[WC] ordered Mg0.5Cd0.5S (R3m): V/N = 24 A^3/atom
[DFT (PBEsol)] ZnSiO3 (Ibam), biaxially strained by -2% in the (100) plane: V/N = 13 A^3/atom; vs expt.: unstrained ZnSiO3 (C2/c): volume = 11.05 Å³/atom (diffraction)
[DFT (PBEsol)] δ′-NbN (P63/mmc), biaxially strained by +1% in the (0001) plane: V/N = 11 A^3/atom; vs expt.: unstrained NbN (P63/mmc): volume = 10.55 Å³/atom (diffraction)
[DFT (PBEsol)] NbRu2Al (Fm-3m), at 3 GPa: V/N = 14 A^3/atom; vs expt.: NbRu2Al (Fm-3m) at ambient pressure: volume = 14.43 Å³/atom (diffraction)
[PET-OMat-S (machine-learned potential)] PbSnSSe (Pmm2), -1.5% uniaxial strain parallel to [001]: V/N = 28 A^3/atom
[r²SCAN+D3(BJ)] zinc-blende GaN (F-43m): V/N = 12 A^3/atom; vs expt.: GaN (P63mc): volume = 11.52 Å³/atom (diffraction)
[PET-MAD-S 1.6 (machine-learned potential)] Pb4Sn3S5Se2 (R3m), biaxially strained by -3% in the (0001) plane: V/N = 26 A^3/atom
[DFT (PBEsol)] Mo2CoCu (Pmm2), at 8 GPa: V/N = 13 A^3/atom
[DFT (PBE)] C40 VSi2 (P6422), -4.5% uniaxial strain along [11-20]: V/N = 12 A^3/atom; vs expt.: unstrained VSi2 (P6422): volume = 12.82 Å³/atom (diffraction)
[DFT (PBE)] CaMgTa2N4 (I-4m2), biaxially strained by -1.5% in the (001) plane: V/N = 11 A^3/atom
[PET-MAD-S 1.6 (machine-learned potential)] Rb4PtPdC4 (P-3m1), biaxially strained by -3% in the (0001) plane: V/N = 24 A^3/atom
[PBE+D3(BJ)] ordered W0.75Mo0.25S0.5Se1.5 (P3m1), -2% uniaxial strain parallel to [1-100]: V/N = 19 A^3/atom
[rev-vdW-DF2] MoO3-II, +0.5% uniaxial strain parallel to [010]: V/N = 13 A^3/atom; vs expt.: unstrained MoO3 (Pnma): volume = 12.69 Å³/atom (diffraction)
[PET-MAD-S 1.6+D3(BJ) (machine-learned potential)] ordered Ge0.5Si0.5O2 (P321), +1% uniaxial strain parallel to [0001]: V/N = 16 A^3/atom
[PET-OMAD-S (machine-learned potential)] YAl2GaN4 (I4/mmm): V/N = 10 A^3/atom
[DFT (PBE)] Bi2CSe (Cm): V/N = 23 A^3/atom
[PET-OMat-S (machine-learned potential)] Ti2S3O (Amm2), +0.8% uniaxial strain parallel to [010]: V/N = 17 A^3/atom
[DFT (PBEsol)] PtPd2IrSi4 (Pm): V/N = 15 A^3/atom
[SevenNet-l3i5 (machine-learned potential)] RbAlSiO4 (P63): V/N = 16 A^3/atom
[DFT (PBEsol)] CrTaO4 (I41md), biaxially strained by +1% in the (001) plane: V/N = 11 A^3/atom
[PET-MAD-S 1.6 (machine-learned potential)] PtPdSi2 (Pmc21): V/N = 15 A^3/atom
[ADP (force field)] ZrNb5 (P2/m), +0.75% uniaxial strain parallel to [010]: V/N = 19 A^3/atom
[PET-OMat-S+D3(BJ) (machine-learned potential)] Mg3As2 (Pn-3m): V/N = 23 A^3/atom; vs expt.: volume = 22.70 Å³/atom (diffraction)
[r2SCAN meta-GGA] LaCu3Pt2 (P6/mmm), +0.8% uniaxial strain parallel to [1-100]: V/N = 17 A^3/atom